Simulation summary

rhombohedral AlIn4P5 (11-20) surface [R3m, #160], film thickness 6.1 Å; GGA-PBEsol; E_vac − E_VBM: 5.3 eV
PbF2 [Fm-3m], (111) surface, 10.4 Å film; HSE; calculated bandgap energy: 5.6 eV [observed: bulk PbF2 (Fm-3m): band gap 5.84 eV (298 K, reflectance)]
monoclinic HfSSe [P2/m, #10], two-dimensional crystal, 1-layer slab; DFT-LDA; average electron effective mass: 0.32 m_0
lonsdaleite (carbon), (0001) face, 10.4 Å thick hydrogen-passivated film; HSE06@PBE; electron affinity: 0.7 eV
PbSiCTe [R3m], sheet, 2 layers; DFT-LDA (remark: doubtful); E_vac − E_VBM: 4.3 eV
tetragonal AuPS4 (100) surface [I-4, #82], film thickness 16.4 Å; HSEsol; calculated bandgap energy: 0.9 eV
Al3As2Sb [P3m1], (11-20) surface, 4.1 Å film; r²SCAN; electron affinity: 3.6 eV
rhombohedral GaInNSb [R3m, #160]; GGA-PBEsol; volume: 21 Å^3/atom